MoWCSi in Pmm2, +0.5% (100) biaxial strain; PET-OMAD-S (machine-learned potential); E$_{strain}$ 0.611 meV per atom; mean biaxial stress (tension positive) 1.461 GPa
WZ indium(III) phosphide; r2SCAN+D4 (remark: doubtful); static k value 12.0 [experiment: InP (cubic, F-43m): static permittivity = 12.35 (constant stress)]
TaSi$_{3}$C$_{2}$Ge$_{2}$ in P3m1; DFT (LDA) (remark: doubtful: it includes the strain energy of another functional's geometry); ΔE$_{f}$ 0.14 eV atom⁻¹
HfLa$_{2}$GeO$_{7}$ in Cm, at p = 5 GPa; DFT-PBE; theoretical density 7.307 g cm⁻³; ⟨d$_{NN}$⟩ 2.018 Å; La-site bond distance averaged over the first neighbor shell 2.573 Å
ordered SnS$_{1.25}$Se$_{0.75}$ in Cm, -4.5% (100) biaxial strain; PET-OMAD-S (machine-learned potential); E$_{strain}$ 24.41 meV per atom; mean biaxial stress (tension positive) -3.986 GPa
R8 elemental tin in R-3; PET-OMAD-S (machine-learned potential); isotropic shear modulus μ (Hill approximation) 19.84 GPa; E$_{VRH}$ 50.97 GPa; elastic stiffness coefficient c$_{11}$ 66.68 GPa; elastic stiffness coefficient c$_{12}$ 24.55 GPa; elastic stiffness coefficient c$_{13}$ 26.93 GPa; elastic stiffness coefficient c$_{33}$ 64.45 GPa [experiment: Sn (tetragonal, I41/amd): shear modulus = 20.38 GPa (polycrystal); Sn (β, I41/amd): Young's modulus = 49.9 GPa (293 K)]
ordered AlP$_{0.5}$As$_{0.5}$ in R3m, at p = 6 GPa; revPBE+D3(BJ); calculated energy band gap 1.25 eV
strontium titanium oxide in P4mm; DFT-PBEsol (remark: without LO-TO splitting); highest-frequency Γ mode without LO–TO splitting 545 cm-1 [experiment: SrTiO3 (cubic perovskite, Pm-3m): highest zone-centre phonon = 546 cm⁻¹ (earlier experimental reports)]
Zr$_{3}$Si$_{3}$N$_{8}$ in R-3m; PET-OMat-S (machine-learned potential) (remark: without LO-TO splitting); highest-frequency Γ mode without LO–TO splitting 857 cm-1
LuSe in P63mc; DFT-PBEsol; calculated energy band gap 0.00 eV
antiperovskite SnCa$_{3}$O in Pm-3m, +0.75% uniaxial deformation along [001]; CHGNet 0.3.0+D3(BJ) (machine-learned potential); V/N 22.2 Å³ per atom [experiment: unstrained SnCa3O (Pm-3m): volume = 22.59 Å³/atom (diffraction)]
Fe2CoNi in Pmmm, -0.5% uniaxial strain along [010]; LAK; DOS within ~0.2 eV of E$_{F}$ 0.799 states/eV per atom; average Fermi velocity 3.416 10⁵ m/s; spin polarization near E$_{F}$ -69.15 %; maximum local spin moment 2.905 Bohr magnetons
titanium orthosilicate in C2; PBE+U (remark: doubtful); harmonic mean of the directional hole effective masses 1.691 m_e
HgPb$_{2}$Se$_{3}$ in Immm; DFT-PBE; ΔE$_{f}$ -0.38 eV atom⁻¹
FeMnTi$_{2}$ in P4/mmm, biaxially strained by +2.25% in the (001) plane, cell otherwise fixed; DFT-PBE; wavenumber of the lowest-lying optical phonon at the Brillouin zone centre (negative if imaginary) 147.0 cm-1
GaCuCoSb in Pmc2$_{1}$, -1% (001) biaxial strain; DFT-PBEsol; longest Ga–X distance (X = first-shell neighbor) 2.610 Å; ε$_{⊥}$ (normal to the (001) plane) 1.388 %
ScTlK$_{2}$Br$_{6}$ in Fm-3m, using the K$_{2}$TlGaBr$_{6}$ cell parameters; DFT-PBEsol; calculated energy band gap 2.38 eV
SnSiO4 in P2, -4.5% uniaxial strain along [010], other dimensions held; rigid-ion Morse (force field); E$_{strain}$ 2.860 meV per atom; uniaxial stress σ (positive in tension) -1.198 GPa
TiTaW2N4 in P2/m, at 2.5 GPa; MS2; DOS within ~0.2 eV of E$_{F}$ 0.515 states/eV per atom
GaScCu$_{2}$O$_{4}$ in P-3m1; DFT-PBE; isotropic shear modulus μ (Hill approximation) 49.62 GPa; E$_{VRH}$ 132.9 GPa; elastic stiffness coefficient c$_{11}$ 197.9 GPa; elastic stiffness coefficient c$_{12}$ 72.91 GPa; elastic stiffness coefficient c$_{13}$ 94.55 GPa
Al$_{2}$InSb$_{2}$As in P3m1, at p = 6 GPa; DFT-r2SCAN; calculated E$_{g}$ (direct) 0.991 eV
Cr$_{2}$FeSe$_{4}$ in C2/m, -1.5% (010) biaxial strain; DFT-r2SCAN; DOS within ~0.2 eV of E$_{F}$ 0.833 states/eV per atom; E$_{strain}$ 4.909 meV per atom; mean biaxial stress (tension positive) -3.281 GPa
ordered In$_{0.25}$Ga$_{0.5}$Al$_{0.25}$P in R3m; PBE+D4; calculated energy band gap 0.88 eV
SbSe3 in P4/mmm, +1.8% shear strain between [001] and [100]; DFT-PBEsol; wavenumber of the lowest-lying optical phonon at the Brillouin zone centre (negative if imaginary) 39.38 cm-1